Calculated properties

SnO, free-standing 2D crystal | DFT-PBE | electron affinity 2.70 eV
rock-salt BaSe (Fm-3m), biaxially strained by +0.75% in the (001) plane | DFT-PBE | volume 37.5 Å³/atom; vs measured: unstrained BaSe (Fm-3m): volume 35.94 Å³/atom (diffraction)
Sr₂BiTaO₆ (Pmm2) | DFT-PBE (remark: doubtful) | hole mass (harmonic mean over directions) 1.179 m_e
VTa₂NbC₄ (Pmm2), -2.25% strain applied along the [100] axis | DFT (LDA) (remark: doubtful: the average over energy may be far from the value at the Fermi level itself, and can even change the other way) | density of states within about 0.2 eV of the Fermi level 0.385 states/eV per atom
GeSiCSn (Pm), biaxially strained by -0.5% in the (010) plane | DFT-PBEsol | density of states within about 0.2 eV of the Fermi level 0.311 states/eV per atom | energy relative to the unstrained cell 0.398 meV/atom | mean in-plane stress, positive in tension -0.653 GPa
ordered Si₀.₅Ge₀.₅ (C2/m) | DFT-PBEsol | energy of formation 0.02 eV/atom
Yb₂RbTlS₂Se₂ (R3m) | DFT-PBEsol | volume 26.3 Å³/atom
Bi₂Te₂Se (R-3m), -4.5% (0001) biaxial strain, out-of-plane dimension fixed | DFT-HSE06 | computed band gap 0.27 eV; vs measured: Bi2Te2Se (R-3m): band gap 0.3 eV (n-type)
PtHgIn (P3m1), -1.2% biaxial strain in the (0001) plane | CHGNet 0.3.0 (machine-learned potential) | volume 22.7 Å³/atom
ordered Sc₀.₅In₀.₅N (P3m1) | DFT-PBE | energy of formation -0.78 eV/atom
Cs₄MgNi₃F₁₂ (R-3m) | PBE+U | net moment 0.30 μB/atom
ordered Sn₀.₇₅Ge₀.₂₅O₂ (Immm), biaxially strained by +1.5% in the (100) plane | TPSS | mean electron mass 0.19 m_e
ZnV2Se4 (Fd-3m) | DFT-PBE (remark: doubtful) | density of states within about 0.4 eV of the Fermi level 0.758 states/eV per atom | spin polarisation near the Fermi level 96.98 %
GdCuPbSe₃ (Pnma) | PBE+U | energy of formation -1.24 eV/atom
ordered AlP₀.₅As₀.₅ (Pmn2₁) | PBEsol+D3(BJ) (remark: without LO-TO splitting) | top optical phonon 440 cm-1
ordered Mg₀.₇₅Hg₀.₂₅F₂ (Pmmm) | HSE06@PBE | computed band gap 4.84 eV